Calculated properties

RuCo2AlC (P4/mmm, tetragonal); LDA (remark: doubtful); E_f -0.25 eV per atom
ZnSe (P63/mmc, hexagonal); MS2 (remark: doubtful: it includes the strain energy of another functional's geometry); E_f -0.36 eV per atom; vs measured: ZnSe (stilleite, F-43m): formation enthalpy = -163 kJ/mol
HgCoC4N4Se4 (I-4); r2SCAN (remark: doubtful: it includes the strain energy of another functional's geometry); E_f 0.20 eV per atom
CaCoNiGe2 (I-4m2, tetragonal); LDA (remark: doubtful); E_f -0.58 eV per atom
HgMg4S5 (I-4, tetragonal); r2SCAN; E_f -1.36 eV per atom
GaGeS3 (P-31m, trigonal); rev-vdW-DF2; E_f -0.50 eV per atom
SrPd2GaP (I4mm, tetragonal); MS0 (remark: doubtful: it includes the strain energy of another functional's geometry); E_f -0.81 eV per atom
PtGe (P63/mmc, hexagonal); MACE-MPA-0 (machine-learned potential); E_f -0.46 eV per atom; vs measured: PtGe (Pnma): formation enthalpy = -91 kJ/mol (by direct synthesis calorimetry)
HgZn2Te3 (Cc, monoclinic); HSE06; E_f -0.50 eV per atom
Ti3S2SeTe3 (R3, rhombohedral); rev-vdW-DF2; E_f -1.06 eV per atom
Pt5CuZn4 (P4/mmm, tetragonal); PET-OMat-S (machine-learned potential); E_f -0.49 eV per atom
HfZrSnO6 (I4mm, tetragonal); r2SCAN; E_f -3.05 eV per atom
Ba2HfGeO6 (P4/mmm, tetragonal); SevenNet-0 (machine-learned potential); E_f -2.79 eV per atom
Ag2MgSnSe2Te2 (C2, monoclinic); HSE06; E_f -0.51 eV per atom
Ti3CrC4 (Cmmm, orthorhombic); OFR2 (remark: doubtful: it includes the strain energy of another functional's geometry); E_f -0.76 eV per atom
BaO6 (C2/c, monoclinic); vdW-DF2 (remark: doubtful: it includes the strain energy of another functional's geometry); E_f -0.94 eV per atom